Calculated properties

## monoclinic ordered CuGa₀.₅Al₀.₅ (space group C2/m, No. 12)
HSE results
v_t (polycrystal): 1.702 km/s
Θ_D (elastic): 239.1 K

## trigonal C₄Si₃Ti (space group P3m1, No. 156)
GFN1-xTB (tight binding) results
electron effective mass m*: 1.77 m_e

## monoclinic B₂BaCdO₆Sr (space group Cm, No. 8)
r²SCAN results
highest Gamma-point phonon wavenumber of the calculated cell: 1250 cm⁻¹
mixing enthalpy with respect to C2/m Ba₂CdB₂O₆ and C2/m Sr₂CdB₂O₆: 9.280 meV/atom

## AgPt2Zn (space group I-4m2)
GGA-PBEsol results
(ρλ)_avg over directions: 11.03 10⁻¹⁶ Ω m²
ab-plane ρ × λ: 13.48 10⁻¹⁶ Ω m²
ρ_0 × λ (∥ c): 8.089 10⁻¹⁶ Ω m²
ν_VRH: 0.391
longitudinal wave speed c_L in a polycrystal: 4.040 km/s
v_t (polycrystal): 1.707 km/s

## FeB-type HfSi (space group Pnma), at 7.5 GPa
PET-OMAD-S (machine-learned potential) results
average volume per atom: 16 Å³/atom
lab value: HfSi (Pnma) at ambient pressure: volume = 16.97 Å³/atom (diffraction)

## tetragonal NNb₂ (space group P4₂/mnm, No. 136)
r2SCAN+SOC results
electronic DOS in a window of about ±0.2 eV centered on the Fermi energy: 0.660 states/eV per atom

## SrAgSi3 (space group I4mm), +2.4% biaxial strain in the (110) plane, other dimensions held
HSE results
lowest zone-center optical phonon frequency (negative if imaginary): 90.70 cm⁻¹

## rhombohedral ordered In₀.₂₅Al₀.₇₅P (space group R3m, No. 160)
GFN1-xTB (tight binding) results
average volume per atom: 23 Å³/atom

## monoclinic C₂LiO₂ (space group C2/m, No. 12), -1% (010) biaxial strain
HSE results
remark: without LO-TO splitting
highest phonon wavenumber at q = 0 (without LO–TO splitting): 1909 cm⁻¹

## orthorhombic ordered MgS₀.₆Se₀.₂Te₀.₂ (space group Imm2, No. 44)
r²SCAN results
lowest zone-center optical phonon frequency (negative if imaginary): 50.37 cm⁻¹
mean clamped-ion dielectric constant: 4.170
n_∞ (orientational average): 2.042

## cubic NiSi₂ (space group Fm3̄m, No. 225), ε_[110] = +1%, uniaxial
GGA-PBEsol results
electronic DOS in a window of about ±0.2 eV centered on the Fermi energy: 0.298 states/eV per atom
⟨v_F⟩: 6.550 10⁵ m/s
orientationally averaged unscreened plasma frequency: 5.547 eV
(ρλ)_avg over directions: 12.80 10⁻¹⁶ Ω m²
E_strained − E_unstrained: 0.460 meV/atom
applied uniaxial stress (σ > 0 for tension): 1.348 GPa
lab value: unstrained NiSi2 (Fm-3m): plasma energy = 4.6 eV

## rhombohedral InNV₂ (space group R3̄m, No. 166)
GGA-PBEsol results
Θ_D (elastic): 431.6 K